DFT-HSE06 predicts that monoclinic N4SrTa2 (P2/c, No. 13) has a theoretical minimum vertical gap between the valence and conduction bands of 2.63 eV.
DFT-HSE06 gives Bi2O2Se (I4/mmm) a theoretical minimum vertical gap between the valence and conduction bands of 2.20 eV.
HSE06+D3 predicts that tetragonal Cl4H8N2Pd (P422, No. 89) has a theoretical minimum vertical gap between the valence and conduction bands of 3.27 eV, a theoretical density of 2.23 g cm⁻³ and an energy relative to competing phases of -14 meV per atom. Measurements on Cl4H8N2Pd (H1_5 tetragonal, P4/mmm) find a density of 2.17 g/cm³.
DFT-HSE06 gives orthorhombic KNO2W (Pmc2_1, No. 26) a theoretical minimum vertical gap between the valence and conduction bands of 2.59 eV.
DFT-r2SCAN predicts that tetragonal CaCoN (P4_2/mmc, No. 131) has a theoretical minimum vertical gap between the valence and conduction bands of 0.19 eV.
DFT-HSE06 predicts that hexagonal lead monotelluride (P6_3/mmc, No. 194) has a theoretical minimum vertical gap between the valence and conduction bands of 0.94 eV. In experiments on PbTe (rocksalt, Fm-3m), the smallest direct gap is 0.32 eV (300 K).
DFT-r2SCAN predicts that tetragonal Cs2H6HgPd (I4/mmm, No. 139) has a theoretical minimum vertical gap between the valence and conduction bands of 2.49 eV.
DFT-HSE06 predicts that rhombohedral AsCa2Cl (R-3m, No. 166) has a theoretical minimum vertical gap between the valence and conduction bands of 2.13 eV.
DFT-HSE06 predicts that monoclinic bismuth tellurium chloride (P2_1/m, No. 11) has a theoretical minimum vertical gap between the valence and conduction bands of 1.75 eV. As measured, BiTeCl (polar hexagonal layered, P63mc) has a band gap of 0.7 eV (optical spectroscopy).
DFT-HSE06 predicts that orthorhombic Cs2F2O2Ti (Fmm2, No. 42) has a theoretical minimum vertical gap between the valence and conduction bands of 5.33 eV.
DFT-HSE06 gives trigonal O6Rh2U (P-31m, No. 162) a theoretical minimum vertical gap between the valence and conduction bands of 1.74 eV.
r2SCAN+rVV10 predicts that hexagonal Br6LaRaTl (P-6, No. 174) has a theoretical minimum vertical gap between the valence and conduction bands of 3.40 eV.
DFT-HSE06 gives monoclinic I4Tl2Zn (P2_1, No. 4) a theoretical minimum vertical gap between the valence and conduction bands of 3.74 eV and a theoretical fundamental gap including spin–orbit effects of 3.10 eV.
DFT-HSE06 gives trigonal HfLi2N2 (P-3m1, No. 164) a theoretical minimum vertical gap between the valence and conduction bands of 3.88 eV and a theoretical density of 7.43 g cm⁻³.
DFT-HSE06 gives orthorhombic distrontium silicide a theoretical minimum vertical gap between the valence and conduction bands of 0.81 eV.
DFT-r2SCAN gives monoclinic GeKMgNaO4 (Pc, No. 7) a theoretical minimum vertical gap between the valence and conduction bands of 4.11 eV.
DFT-HSE06 gives monoclinic NbOCl3·H2O (P2_1/m, No. 11) a theoretical minimum vertical gap between the valence and conduction bands of 4.25 eV.
DFT-r2SCAN predicts that cubic sodium metaniobate (Fd-3m, No. 227) has a theoretical minimum vertical gap between the valence and conduction bands of 3.49 eV. Experimentally, NaNbO3 (Pbcm) has a smallest direct gap of 4.45 eV (295 K, spectroscopic ellipsometry).
DFT-HSE06 gives cubic NaSbSe2 (Fd-3m, No. 227) a theoretical minimum vertical gap between the valence and conduction bands of 1.68 eV. In experiments on NaSbSe2 (Fm-3m), the band gap is 1.3 eV (298 K, approximate).
DFT-HSE06 predicts that Ge5Te4I2 (Cm) has a theoretical minimum vertical gap between the valence and conduction bands of 1.01 eV.
DFT-HSE06 gives PbCl2-type calcium dichloride a theoretical minimum vertical gap between the valence and conduction bands of 6.69 eV, a theoretical density of 2.56 g cm⁻³ and an energy relative to competing phases of 73 meV per atom. Measurements on CaCl2 (Pnnm) find a band gap of 10.5 eV (single crystal, XPS and quantum yield) and a density of 2.1 g/cm³ (298 K).
DFT-HSE06 predicts that rhombohedral AsBa2I (R-3m, No. 166) has a theoretical minimum vertical gap between the valence and conduction bands of 1.81 eV.
DFT-HSE06 predicts that tetragonal GeO4Tl2Zn (I-4, No. 82) has a theoretical minimum vertical gap between the valence and conduction bands of 3.50 eV.
DFT-HSE06 predicts that hexagonal As2BaCe (P6_3/mmc, No. 194) has a theoretical minimum vertical gap between the valence and conduction bands of 1.21 eV.
DFT-HSE06 gives rhombohedral La6O12U (R-3, No. 148) a theoretical minimum vertical gap between the valence and conduction bands of 3.76 eV.
DFT-HSE06 predicts that Li4MnVO8 (F-43m) has a theoretical minimum vertical gap between the valence and conduction bands of 2.05 eV.
r2SCAN+rVV10 predicts that tetragonal Ba4Bi2O (I4/mmm, No. 139) has a theoretical minimum vertical gap between the valence and conduction bands of 0.84 eV.
DFT-HSE06 predicts that alpha-bismuth(I) iodide has a theoretical minimum vertical gap between the valence and conduction bands of 1.17 eV. As measured, it has a band gap of 0.17 eV (roughly, a direct gap, at 80 K, by angle-resolved photoemission, on a single crystal).
DFT-HSE06 gives tetragonal ordered PbZr0.5Ti0.5O3 (P4mm, No. 99) a theoretical minimum vertical gap between the valence and conduction bands of 3.97 eV, a theoretical density of 7.81 g cm⁻³ and an energy relative to competing phases of 28 meV per atom.
DFT-HSE06 gives hexagonal HScSe (P-6m2, No. 187) a theoretical minimum vertical gap between the valence and conduction bands of 1.47 eV.
r2SCAN+rVV10 predicts that cubic caesium hafnium chloride (Fm-3m, No. 225) has a theoretical minimum vertical gap between the valence and conduction bands of 4.61 eV. In the lab, it shows an optical gap of 5.6 eV (powder, photoluminescence excitation maximum of the intrinsic 375 nm emission).
r2SCAN+U gives Pb2FeVO6 (Cm) a theoretical minimum vertical gap between the valence and conduction bands of 1.44 eV.